Computed values

When CuNb3O8 (P21/c) is measured, the smallest direct gap is 1.45 eV (powder, optical absorption edge). With DFT-PBEsol, we obtain for CuNb3O8 (P-1) a theoretical direct band gap of 0.65 eV.

Calculations on rhombohedral SnPt2SiSe2 (No. 146) with r2SCAN+rVV10 yield a theoretical VBM–CBM gap of 0.79 eV.